First-principles data

Within MACE-MPA-0 (machine-learned potential), Sc4RuNi2Zn (No. 166) is found to have a heat of formation of -0.50 eV per atom. Experiment gives unstrained AgAlSe2 (I-42d) a volume of 23.83 Å³/atom (diffraction). Within PET-OMat-S (machine-learned potential), chalcopyrite AgAlSe2 (I-42d) (+0.8% uniaxial strain along [110]) is found to have a volume per atom of 25.3 Å3/atom. CsAlAsH (No. 156) was studied in PBEsol, where its me* equals 0.18 m_0. Within PBEsol, Mg2Fe3Al (No. 166) is found to have a volume per atom of 14.1 Å3/atom. Tl3AsS3 (No. 160) (+0.8% biaxial strain in the (0001) plane) was studied in LAK, where its calculated minimum vertical band gap equals 1.877 eV. Within WC, In2Al3AsP4 (R3m) (+1.6% biaxial strain in the (0001) plane) is found to have a calculated energy gap of 0.94 eV. carbon dioxide (CO2) (No. 167) was studied in r2SCAN+rVV10, where its calculated minimum vertical band gap equals 7.253 eV. Bi2RuTiO6 (No. 12) was studied in LDA, where its density of electronic states g(E) within roughly 0.2 eV on either side of the Fermi level equals 0.372 states/eV per atom. RbNaSc2S4 (No. 187) was studied in HSE06, where its calculated minimum vertical band gap equals 3.600 eV. WTa3S7Te (No. 6) was studied in HSE06 (remark: doubtful: it includes the strain energy of another functional's geometry), where its heat of formation equals -0.98 eV per atom. Sc2Ir11AuIn2 (I4/mmm) (on the lattice of Sc2Pt11AuIn2) was studied in r2SCAN, where its calculated energy gap equals 0.00 eV. MnP-type iridium monosilicide (No. 62) was studied in SCAN, where its density of electronic states g(E) within roughly 0.4 eV on either side of the Fermi level equals 0.412 states/eV per atom.